HSE06@PBE gives CuPt-type In0.5Ga0.5P (+1% (0001) biaxial strain) a calculated band gap of 1.1 eV. In the lab, unstrained In0.5Ga0.5P (CuPt-ordered, R3m) shows a band gap of 1.85 eV (298 K, ordered alloy, smallest gap observed).

PBEsol predicts that rutile hafnium oxide has a calculated E_g (direct) of 3.781 eV. Experiment gives HfO2 (monoclinic, P21/c) a smallest direct gap of 5.61 eV (powder, 300 K, diffuse reflectance).

PBE gives ordered Ga0.5Al1.5O3 (Cm, no. 8) (+1% (100) biaxial strain) an electron effective mass of 0.34 mₑ.

r2SCAN gives Bi4AsO4Br (C2/m, no. 12) (at p = 0.5 GPa) a calculated E_g (direct) of 0.549 eV.

MACE-MPA-0 (machine-learned potential) gives LiCuSi2 (Cmcm) (remark: without LO-TO splitting) a maximum zone-center phonon frequency (no LO-TO splitting) of 446 cm-1.

PBE predicts that Li2ZnMnO4 (P-6m2) has a volume per atom of 10 Å³ per atom.

GW (G0W0 from PBEsol) gives AgScO2 (I41/amd) a calculated band gap of 1.1 eV. In the lab, AgScO2 (R-3m) shows an optical gap of 3.8 eV (powder, diffuse reflectance).

HSE06@PBE predicts that Cd3SeTe2 (P3m1, no. 156) (-3.6% [0001] uniaxial strain, lateral dimensions fixed) has a calculated E_g (direct) of 1.179 eV.